Simulation summary

HSE06+D3 predicts that GeH2ClI (Pna2_1) (pressurized to 2 GPa) has a cell volume per atom of 21.0 Å^3/atom.
MACE-MPA-0 (machine-learned potential) predicts that CsScO2 (R-3m) has a cell volume per atom of 16.6 Å^3/atom.
BEEF-vdW predicts that InGa2Se4 (P-42m) ((100) biaxial strain, ε = -1.2%) has a cell volume per atom of 29.3 Å^3/atom.
rVV10 gives AsOF (Cc) a cell volume per atom of 16.3 Å^3/atom.
PBEsol predicts that BeHg4Te5 (I-4) ((001) biaxial strain, ε = +2.4%) has a cell volume per atom of 32.0 Å^3/atom.
PBEsol gives TaPdCuIn (F-43m) a cell volume per atom of 15.9 Å^3/atom.
PBEsol gives Au2CuSb4 (R-3m) a cell volume per atom of 22.9 Å^3/atom.
PBEsol gives VCo2 (Fd-3m) a cell volume per atom of 11.0 Å^3/atom.
HSE06 gives NaBiZr2O6 (C2/m) a cell volume per atom of 16.8 Å^3/atom.
MACE-MPA-0 (machine-learned potential) predicts that YLuN2 (P-3m1) (pressurized to 4 GPa) has a cell volume per atom of 13.8 Å^3/atom.
Experiment gives unstrained NbO (Pm-3m) a volume of 12.44 Å³/atom (diffraction). r2SCAN predicts that NbO (Pm-3m) (ε_[111] = +0.75%, uniaxial) has a cell volume per atom of 12.5 Å^3/atom.
GFN1-xTB (tight binding) predicts that Al7P5Sb2 (R3m) has a cell volume per atom of 22.3 Å^3/atom.